Computed values

Compound  Space group  System  Theory  Remark  Result  lab value
trigonal Ga2B4As3Sb3  P3m1  (0001) in-plane biaxial strain of +2%  PET-OMat-S (machine-learned potential)  -  cell volume per atom 20.0 A^3/atom  -
Ag3TaSSe3  R3m  -  DFT (r2SCAN)  -  cell volume per atom 29.6 A^3/atom  -
Ba2Sr2Zn4Si3Ge  I4mm  -  DFT-PBEsol  -  elastic stiffness c44 27.00 GPa; Poisson's ratio ν_H in the Hill approximation 0.214; longitudinal wave speed c_L in a polycrystal 3.999 km/s; speed of sound (shear waves, polycrystal) 2.413 km/s; Debye temperature from elastic wave velocities 276.4 K  -
MgAu2SnTe4  I-4  -  HISS  -  computed smallest direct gap 0.507 eV  -
MgWPd6  P4/mmm  -  EAM (force field)  -  cell volume per atom 16.1 A^3/atom  -
tetragonal Si2CGe  P-4m2  -1% uniaxial deformation along [100]  hybrid DFT (HSE06)  doubtful  computed band gap 0.25 eV  -
L12 NiPt3  Pm-3m  -  hybrid DFT (HSE06)  doubtful: the run may have ended in a false, metastable or unconverged electronic or spin state  magnetic moment 0.67 μ_B/atom  -
hexagonal NbRuZn  P63/mmc  -  MACE-MPA-0 (machine-learned potential)  without LO-TO splitting  maximum zone-center phonon frequency (no LO-TO splitting) 249 cm-1  -
TaVWRu  P4mm  -  HSEsol  -  computed band gap 0.00 eV  -
orthorhombic bismuth phosphate  Cmcm  at 2 GPa  DFT (r2SCAN)  without LO-TO splitting  maximum zone-center phonon frequency (no LO-TO splitting) 1062 cm-1  BiPO4 (P21/c) at ambient pressure: highest zone-centre phonon = 1076 cm⁻¹ (FTIR of powder)
tetragonal Ti2Ni  I4/mmm  -  DFT (r2SCAN)  -  mass per unit volume 5.919 g/cc; mean nearest-neighbor separation 2.605 angstrom; cell parameter a 2.992 angstrom; lattice constant c 9.680 angstrom; avg. NN distance at the Ni site (12 neighbors) 2.734 angstrom  -
CrB-type niobium monoboride  -  -  rev-vdW-DF2  -  cell volume per atom 11.5 A^3/atom  volume = 11.39 Å³/atom (diffraction)
cubic Ni2SnGe3  Pn-3m  -  DFT-PBEsol  doubtful  density of states within about 0.4 eV of the Fermi energy 0.368 states/eV per atom  -
orthorhombic HfSnS4  Pnc2  -  hybrid DFT (HSE06)  -  ΔE_mix vs. Pbcn SnS2 and Pbcn HfS2 10.51 meV per atom  -
orthorhombic SbInO3  Pnma  -  r²SCAN+D4  -  direction-averaged hole mass m_h (harmonic mean) 2.008 m_0  -
orthorhombic Ba2PtO4  Cmmm  -  DFT-PBEsol  without LO-TO splitting  maximum zone-center phonon frequency (no LO-TO splitting) 519 cm-1  -